compound & space group & system & theory & remark & calculated energy gap [eV] & experiment \\
\hline
CsBr₃ & R-3m, #166 & - & HISS+SOC & - & 3.70 & - \\
open-framework Si (Si24) & - & - & HISS+SOC & - & 1.30 & band gap 1.29 eV (powder, optical absorption edge) \\
MoGa₂SbO₈ & Cmmm, #65 & - & N12 & not the ground state & 0.00 & - \\
Y4AgAl3 & - & (110) film, about 10 Å thick, with Cd for the outermost Al & HSE06 & - & 0.00 & - \\
Cd₂BiSbO₆ & R3, #146 & - & evGW0@PBEsol & - & 2.79 & - \\
ScLuS₃ & Pnma, #62 & - & HSE06 & - & 2.69 & - \\
VAu₃ & P4/nmm, #129 & (100)-oriented surface, film 7.8 angstroms in thickness & HSE06 & - & 0.00 & - \\
ScCuSnS3 & Cmc21 & (110) surface, 10.8 Å film & HSE12 & - & 2.50 & - \\
BaSr₃Zn₃F₁₄ & P31m, #157 & - & HSE06 & - & 7.29 & - \\
W₂B & I4/mcm, #140 & - & PBEsol & - & 0.00 & band gap 0 eV (a metal, no gap) \\
zinc-blende CdSe & F-43m, #216 & - & HSE06@PBE & - & 1.40 & band gap 1.7 eV (zincblende, 300 K) \\
Hf2S3Se & Pm & sheet, 3 layers & rVV10 & - & 0.86 & - \\
CoCuSn₄ & P4/mmm, #123 & (101)-oriented surface, film 3.6 angstroms in thickness & HSE06 & - & 0.00 & - \\
RbAg₂Cl₃ & Immm, #71 & - & HSE06 & - & 2.95 & - \\
In3GaNAs3 & Cm & (010) surface, 10.1 Å film & HSE12s & - & 0.95 & - \\
Cu6Al & R-3m & (11-20) surface, 6.5 Å film & r²SCAN & - & 0.00 & - \\
Ca2PtAu & Amm2 & (010) surface, 3.9 Å film & r²SCAN & - & 0.00 & - \\
TiTaIr2 & P4/mmm & (110) surface, 6.1 Å film & HSE06 & - & 0.00 & - \\
LaPdCd & P-62m, #189 & - & r²SCAN+D3(BJ)-ATM+SOC & - & 0.00 & - \\
Li₂CdGe & Fm-3m, #225 & (110)-oriented surface, film 6.7 angstroms in thickness & PBEsol & - & 0.00 & - \\
La₂NBi & P4/nmm, #129 & (100)-oriented surface, film 4.8 angstroms in thickness & PBEsol & - & 0.64 & - \\
rock-salt CeO & - & - & HSE06 & - & 0.00 & - \\
Ta2C & P-31m & (11-20) surface, 10.7 Å film & HSE06 & - & 0.00 & bulk Ta2C (hexagonal L'3 type, P63/mmc): band gap 0 eV (a metal, no gap) \\
Zn₂AlNO₂ & Cmc2₁, #36 & (100)-oriented surface, film 14.2 angstroms in thickness & HSE06 & - & 3.37 & - \\
Hf2CoAu & P21/m & - & HSEsol & - & 0.00 & - \\
ordered GaTe₀.₅S₀.₅ & P-3m1, #164 & sheet, 1L & HSE06+D3 & - & 1.72 & - \\
BaCaZn & P4/nmm, #129 & (101)-oriented surface, film 11.1 angstroms in thickness & HSEsol & - & 0.00 & - \\
BaAg3Sn & I4mm & - & HSE06 & - & 0.00 & - \\
Ta₅W & Cmmm, #65 & (010)-oriented surface, film 20.8 angstroms in thickness & LDA & - & 0.00 & - \\
Hf₃TaSiC & Aem2, #39 & - & HISS & - & 0.00 & - \\
TaSn₂Se₆ & C2/m, #12 & sheet, 1L & LDA & - & 0.00 & - \\
BaCaZnAs2 & Cmc21 & (110) surface, 12.5 Å film & HSE06 & - & 1.44 & - \\